Calculations on TiAg3 [P6_3/mmc] (-2% (0001) biaxial strain) with HSE06 (remark: doubtful) yield a volume of 17.3 Å³ per atom.
With MS0, we obtain for NaSe3 [Imm2] a density of states within about 0.2 eV of the Fermi level of 0.316 states/eV per atom and a mean Fermi velocity of 4.571 10⁵ m/s.
With MACE-MPA-0 (machine-learned potential), we obtain for L12 Fe3Pt [Pm-3m] (remark: without LO-TO splitting) a top optical phonon of 211 cm⁻¹.
With HSEsol, we obtain for Ta2ZnAl [Amm2] a volume of 16.0 Å³ per atom.
Calculations on WPtAu [I4mm] with PBEsol yield a bulk modulus of 250 GPa.
Calculations on Mn4Fe2GeSi [P-4m2] (at p = 4 GPa) with PBEsol (remark: doubtful) yield a net moment of 0.51 μB per atom.
With r²SCAN, we obtain for MgZnGeSeS3 [P1] an energy of formation of -0.88 eV per atom.
With r²SCAN, we obtain for Nb6PdRh [Pm-3] a bulk modulus of 205 GPa.
Calculations on SrCaCl2Br2 [P-1] with PBEsol (remark: doubtful) yield a hole mass (harmonic mean over directions) of 1.669 m_e.
With r²SCAN, we obtain for Sc2CuAg2 [I4/mmm] a volume of 18.0 Å³ per atom.
With r²SCAN, we obtain for L12 TiPd3 [Pm-3m] (-0.75% (111) biaxial strain) a calculated band gap of 0.00 eV.
Calculations on MgAuAs [P6_3mc] with r²SCAN yield an energy of formation of -0.39 eV per atom.
Calculations on HgZnSe2 [P-4m2] with Stillinger-Weber (force field) yield a volume of 25.3 Å³ per atom.
Calculations on Rh4Bi4Se3S [R3] (uniaxially strained by +0.8% along [11-20]) with r²SCAN yield an energy relative to the unstrained cell of 0.630 meV/atom and a uniaxial stress, positive in tension of 1.191 GPa.
With vdW-DF-cx, we obtain for InGaAlN3 [Cm] (remark: doubtful) a hole mass (harmonic mean over directions) of 0.401 m_e.
With HSE06, we obtain for LaAg4 [I4/mmm] an energy of formation of -0.19 eV per atom.
Calculations on Ru2CoAl3 [P4/mmm] with HSE12 yield a lowest optical phonon at the zone centre (negative if imaginary) of 132.9 cm⁻¹.
Calculations on NaLi2MoF6 [R-3] (uniaxially strained by +3% along [0001]) with TASK yield a net moment of 0.30 μB per atom.
When Se (P3221) is measured, the smallest direct gap is 1.95 eV (at an unstated temperature). Calculations on Se [C2/m] with rVV10 yield a calculated smallest direct gap of 0.552 eV.
With r²SCAN, we obtain for Ge2N2O [Cmc2_1] (+0.8% (001) biaxial strain) an energy relative to the unstrained cell of 1.176 meV/atom and a mean in-plane stress, positive in tension of 1.713 GPa.
Experimentally, KCuC2 (P42/mmc) has a volume of 22.92 Å³/atom (diffraction). With SG4, we obtain for KCuC2 [P4/mmm] a volume of 22.3 Å³ per atom.
Calculations on Zr4Sn2CN [P-3m1] with r²SCAN+SOC yield a density of states within about 0.2 eV of the Fermi level of 0.365 states/eV per atom.
Calculations on ZrAuZn2 [Fm-3m] (with the lattice vectors of TiAuZn2) with HSEsol+SOC yield a density of states within about 0.2 eV of the Fermi level of 0.380 states/eV per atom and a mean Fermi velocity of 5.789 10⁵ m/s.
With HSE06, we obtain for Cs2K2AgAuSb2 [P-1] a calculated band gap of 1.38 eV.